formula	symmetry	case	theory	magnetic moment [μB/atom]	expt.
zirconium chromium nitride (ZrCrN2)	P4/mmm	fixed ZrTiN2 cell	r2SCAN	0.77	-
Co-Al compound CoAl2	P-3m1	spin-polarized, FM	PBEsol	0.11	-
Mn-Ni-Sn compound Mn3Ni3Sn2	Pm	uniaxially strained by -1.2% along [100]	PBE	0.55	unstrained Ni1.5Mn1.5Sn (alloy, Fm-3m): saturation moment per atom = 1 μB (3 K, SQUID M(H) extrapolated from 7 T to zero field)
manganese sulfide (MnS)	Cmc2_1	-	BLYP+U	0.00	-